Q: What does rVV10 give for monoclinic C6H8N2O2 [P2_1/c, #14]?
A: The calculated band-gap energy is 2.06 eV.

Q: What does PBEsol give for tetragonal Cu2CeP2 [I4/mmm, #139]?
A: The calculated band-gap energy is 0.00 eV.

Task: estimate the HSE06 result for monoclinic Sn4Ge2Se3Te3 [P2/m, #10] (biaxial ε_∥ = -0.5%, (001) plane).
Answer: calculated band-gap energy 0.00 eV

Q: What does RS-DDH give for cubic ScCaRaPO6 [F-43m, #216] (using the RaCaScSbO6 cell parameters)?
A: The calculated band-gap energy is 4.83 eV.

Q: What does HSE06 give for Pb2CdBr6 [P-31m]?
A: The calculated band-gap energy is 3.68 eV.

Task: estimate the GLLB-SC result for trigonal Sn2BaTe3 [P-3m1, #164] (+1.2% axial strain in the [0001] direction).
Answer: calculated band-gap energy 1.16 eV

Task: estimate the HSE06 result for L12 TiPt3 [Pm-3m] (-3% uniaxial strain along [110], other dimensions held).
Answer: calculated band-gap energy 0.00 eV

Task: estimate the PBEsol result for Hf3TiC2Se2 [P-3m1].
Answer: calculated band-gap energy 0.00 eV

Q: What does OFR2 give for tetragonal RuMn4Nb5 [P4/mmm, #123]?
A: The calculated band-gap energy is 0.00 eV.

Task: estimate the PBEsol result for monoclinic AlGaN2 [Cm, #8] (under biaxial strain of +1.5% in the (100) plane, other dimensions fixed).
Answer: calculated band-gap energy 2.64 eV

Q: What does r2SCAN+rVV10 give for tetragonal Ni12Fe3Mn [P4/mmm, #123] (using the MnPd3Ni12 cell parameters)?
A: The calculated band-gap energy is 0.00 eV.

Task: estimate the r2SCANh result for rhombohedral V2Ba3O8 [R-3m, #166].
Answer: calculated band-gap energy 5.17 eV
In the lab, V2Ba3O8 (R-3m) shows a band gap of 3.8 eV (powder, diffuse reflectance).

Q: What does r2SCAN give for orthorhombic SnCdO2 [Pmm2, #25] (at a pressure of 4 GPa)?
A: The calculated band-gap energy is 0.60 eV.

Task: estimate the PBEsol result for cubic VInSrBaO6 [F-43m, #216] (using the BaSrCoVO6 cell parameters).
Answer: calculated band-gap energy 2.01 eV

Q: What does HSE06 give for trigonal V2TiSrO8 [P-3m1, #164] (initial space group P-3m1)?
A: The calculated band-gap energy is 3.81 eV.

Q: What does PBEsol+DMFT give for monoclinic Co6Rh [C2/m, #12] (biaxial ε_∥ = +0.5%, (001) plane)?
A: The calculated band-gap energy is 0.00 eV.

Q: What does HSE06 give for monoclinic NpSi2 [C2/c, #15]?
A: The calculated band-gap energy is 0.00 eV.

Q: What does r2SCAN+rVV10 give for rhombohedral Sc2AsPO6 [R3m, #160]?
A: The calculated band-gap energy is 3.85 eV.

Task: estimate the WC result for ScBiO3 [C2/m].
Answer: calculated band-gap energy 2.03 eV

Q: What does PBEsol give for Ni5Sn2 [P4/mmm]?
A: The calculated band-gap energy is 0.00 eV.

Task: estimate the evGW0@r2SCAN result for hexagonal MnRb2F6 (spin-polarized, FM).
Answer: calculated band-gap energy 8.05 eV

Task: estimate the r2SCAN result for rhombohedral Mo3Si4C7 [R3m, #160] (at a pressure of 7.5 GPa).
Answer: calculated band-gap energy 0.00 eV

Task: estimate the LDA result for cubic Cd3MgTe4 [P-43m, #215].
Answer: calculated band-gap energy 0.91 eV

Task: estimate the r2SCAN+SOC result for tetragonal Ga5InAg [P4/mmm, #123] (biaxial ε_∥ = +2.4%, (110) plane).
Answer: calculated band-gap energy 0.00 eV

Task: estimate the vdW-DF2 result for hexagonal Cu3YB2 [P6/mmm, #191].
Answer: calculated band-gap energy 0.00 eV

Q: What does r2SCAN give for monoclinic Sn3TiS4Te4 [C2, #5] (biaxial ε_∥ = -0.75%, (100) plane)?
A: The calculated band-gap energy is 0.00 eV.

Q: What does HSE06+D3 give for trigonal Hg3SiS2F6 [P-3m1, #164]?
A: The calculated band-gap energy is 4.49 eV.

Q: What does r2SCANh+SOC give for antiperovskite SnBa3O [Pm-3m, #221] (biaxial ε_∥ = +3%, (001) plane)?
A: The calculated band-gap energy is 0.33 eV.

Q: What does LDA give for R-Nb2O5 (biaxial ε_∥ = +1.5%, (100) plane)?
A: The calculated band-gap energy is 2.39 eV.
Measurements on unstrained Nb2O5 (phase not stated) find a band gap of 3.4 eV (approximate).

Q: What does PBEsol give for C54 TiGe2 (+1.5% axial strain in the [010] direction)?
A: The calculated band-gap energy is 0.00 eV.
Experimentally, unstrained TiGe2 (Fddd) has a band gap of 0 eV (metallic, no gap).

Task: estimate the HSE06 result for tetragonal NiLaSb2 [P4/nmm, #129].
Answer: calculated band-gap energy 0.00 eV

Task: estimate the SCAN result for hexagonal Na3Ba3As2Bi [P-62m, #189] (at a pressure of 4.5 GPa).
Answer: calculated band-gap energy 0.98 eV